Simulation summary

* indium(I) selenide (In$_2$Se) (space group Pnnm), 2 GPa: SevenNet-0 (machine-learned potential) volume 27.6 Å³/atom
* H$_4$CoO$_2$F$_2$ (space group C2/m): rev-vdW-DF2 volume 8.3 Å³/atom
* MgBe3Se4 (space group P-43m), -3% biaxial strain in the (001) plane: rSCAN volume 18.7 Å³/atom
* Ag4AuSnSb2 (space group P-4m2): rMS-RPBEl volume 20.4 Å³/atom
* NbCr3Al2C2 (space group P3m1): r2SCAN+rVV10 volume 11.8 Å³/atom
* CaK$_2$Se$_2$ (space group P$\bar{3}$m1): r2SCAN meta-GGA volume 31.6 Å³/atom
* Y3C2 (space group R-3m), at 1.5 GPa: DFT (PBEsol) volume 20.1 Å³/atom
* Zn$_5$HgTe$_6$ (space group P1): PET-OMAD-S (machine-learned potential) volume 26.1 Å³/atom
* niobium gallium carbide MAX phase, +0.5% axial strain in the [0001] direction: DFT (PBEsol) volume 14.2 Å³/atom
* Ba$_2$MgSeO$_6$ (space group Fm$\bar{3}$m), biaxial ε$_∥$ = +1.2%, (001) plane: DFT-LDA volume 12.3 Å³/atom
* Ni2Ge3Si (space group Aem2): DFT (PBEsol) volume 14.2 Å³/atom
* Ta$_4$N$_5$ (space group I4/m), biaxial ε$_∥$ = -1%, (100) plane: r2SCAN meta-GGA volume 11.1 Å³/atom
* gallium(II) sulfide (GaS) (space group Fm$\bar{3}$m): DFT (PBEsol) volume 17.4 Å³/atom; vs experiment: GaS (P63/mmc): volume = 21.57 Å³/atom (diffraction)
* Sr$_2$GaNbO$_6$ (space group I4/m): HSE06 hybrid DFT volume 12.2 Å³/atom
* Mo3CAs (space group Cmcm), +1% biaxial strain in the (001) plane: DFT (PBEsol) volume 13.5 Å³/atom
* NiAs-type beryllium telluride (space group P6$_3$/mmc), 10 GPa: PET-OMAD-S (machine-learned potential) volume 16.7 Å³/atom